Simulation summary

- RbCoF3 (space group Pm-3m): optB86b-vdW (remark: without LO-TO splitting) highest zone-center phonon 369 cm-1 [lab value: highest zone-centre phonon = 372.6 cm⁻¹ (infrared reflectivity fit)]
- scheelite-type BaWO4 (space group I41/a): HSE06 (remark: without LO-TO splitting) highest zone-center phonon 959 cm-1 [lab value: highest zone-centre phonon = 926 cm⁻¹ (scheelite, single crystal, 300 K, Raman scattering)]
- orthorhombic Sb2S3: r²SCANh (remark: without LO-TO splitting) highest zone-center phonon 357 cm-1
- WTe2 (space group Pmn21): LAK (remark: without LO-TO splitting) highest zone-center phonon 235 cm-1
- rock salt BaSe (space group Fm-3m): PET-OMAD, harmonic, on a structure that the potential relaxed and DFT didn't (remark: without LO-TO splitting) highest zone-center phonon 106 cm-1 [lab value: highest zone-centre phonon = 100 cm⁻¹ (infrared reflection TO mode)]
- nine-layer rhombohedral BaRuO3: r2SCAN (remark: without LO-TO splitting) highest zone-center phonon 639 cm-1 [lab value: highest zone-centre phonon = 625 cm⁻¹ (9-layer polytype, single crystal, 300 K, Raman scattering)]
- AgGaTe2 (space group I-42d): PBEsol (remark: without LO-TO splitting) highest zone-center phonon 200 cm-1
- zinc blende AlAs (space group F-43m): PBEsol (remark: without LO-TO splitting) highest zone-center phonon 353 cm-1 [lab value: highest zone-centre phonon = 363 cm⁻¹ (zinc blende, Raman)]
- monteponite (CdO): PET-MAD, harmonic, on a structure that the potential relaxed and DFT didn't (remark: without LO-TO splitting) highest zone-center phonon 273 cm-1 [lab value: highest zone-centre phonon = 262 cm⁻¹ (rocksalt, infrared measurements)]
- chalcopyrite CuFeS2: HSEsol (remark: without LO-TO splitting) highest zone-center phonon 370 cm-1
- AlB2-type MgB2 (space group P6/mmm): revPBE (remark: without LO-TO splitting) highest zone-center phonon 679 cm-1
- delafossite CuGaO2 (space group R-3m): r²SCAN+D3 (remark: without LO-TO splitting) highest zone-center phonon 735 cm-1 [lab value: highest zone-centre phonon = 729 cm⁻¹ (rhombohedral delafossite, Raman spectroscopy)]
- TiS3 (space group P21/m): r²SCAN+D3 (remark: without LO-TO splitting) highest zone-center phonon 573 cm-1 [lab value: highest zone-centre phonon = 559 cm⁻¹ (Ag diatomic S-S stretch, Raman)]
- CdSiP2 (space group I-42d): MS2 (remark: without LO-TO splitting) highest zone-center phonon 501 cm-1
- pyrope (Mg3Al2Si3O12): revPBE (remark: without LO-TO splitting) highest zone-center phonon 1005 cm-1
- MgO (space group Fm-3m): vdW-DF3-opt2 (remark: without LO-TO splitting) highest zone-center phonon 386 cm-1 [lab value: highest zone-centre phonon = 396.5 cm⁻¹ (rocksalt, single crystal, 295 K, infrared reflectance)]
- B1 PbTe: optB88-vdW (remark: without LO-TO splitting) highest zone-center phonon 32 cm-1 [lab value: highest zone-centre phonon = 31.7 cm⁻¹ (a transverse optical mode, at 300 K)]
- orthorhombic PdSe2 (space group Pbca): revTPSS (remark: without LO-TO splitting) highest zone-center phonon 256 cm-1 [lab value: highest zone-centre phonon = 271.5 cm⁻¹ (orthorhombic puckered pentagonal layered, 300 K, Raman)]
- wittichenite BiCu3S3: HSE06+D3 (remark: without LO-TO splitting) highest zone-center phonon 367 cm-1 [lab value: BiCu3S3 (P212121): highest zone-centre phonon = 331 cm⁻¹ (film, Raman)]
- rock salt RbCl (space group Fm-3m): HSE06+D3 (remark: without LO-TO splitting) highest zone-center phonon 126 cm-1 [lab value: RbCl (Fm-3m): highest zone-centre phonon = 118 cm⁻¹ (film, far-infrared transmission)]
- spinel LiTi2O4 (space group Fd-3m): r2SCAN (remark: without LO-TO splitting) highest zone-center phonon 639 cm-1 [lab value: LiTi2O4 (Fd-3m): highest zone-centre phonon = 625.4 cm⁻¹ (film, 294 K, polarised Raman scattering)]
- 1T-VSe2: PBE (remark: without LO-TO splitting) highest zone-center phonon 341 cm-1
- KTaO3 (space group Pm-3m): r²SCAN0 (remark: without LO-TO splitting) highest zone-center phonon 545 cm-1 [lab value: highest zone-centre phonon = 838 cm⁻¹ (cubic perovskite, 295 K, infrared reflectance)]
- kalininite (ZnCr2S4): vdW-DF-cx (remark: without LO-TO splitting) highest zone-center phonon 386 cm-1
- Sn4As3 (space group R-3m): RPBE (remark: without LO-TO splitting) highest zone-center phonon 159 cm-1 [lab value: Sn4As3 (R3m): highest zone-centre phonon = 178 cm⁻¹ (single crystal, polarized Raman)]
- gamma-CuI (space group F-43m): vdW-DF2 (remark: without LO-TO splitting) highest zone-center phonon 93 cm-1 [lab value: highest zone-centre phonon = 126 cm⁻¹ (300 K, inelastic neutron scattering)]
- chalcopyrite AgGaS2 (space group I-42d): AM05 (remark: without LO-TO splitting) highest zone-center phonon 347 cm-1 [lab value: highest zone-centre phonon = 368 cm⁻¹ (a transverse E mode)]
- skutterudite CoAs3 (space group Im-3): r²SCAN-L (remark: without LO-TO splitting) highest zone-center phonon 308 cm-1
- hcp Zn (space group P63/mmc): revPBE (remark: without LO-TO splitting) highest zone-center phonon 132 cm-1 [lab value: highest zone-centre phonon = 4.57 THz (hcp, 80 K, Γ3+ mode)]
- Nb2AlC MAX phase (space group P63/mmc): r²SCAN+D3 (remark: without LO-TO splitting) highest zone-center phonon 643 cm-1
- 312 MAX phase Ti3GeC2: revPBE (remark: without LO-TO splitting) highest zone-center phonon 648 cm-1 [lab value: highest zone-centre phonon = 664 cm⁻¹ (highest Raman-active mode, A1g, Raman spectroscopy)]
- calcite-type FeBO3: LAK (remark: without LO-TO splitting) highest zone-center phonon 1193 cm-1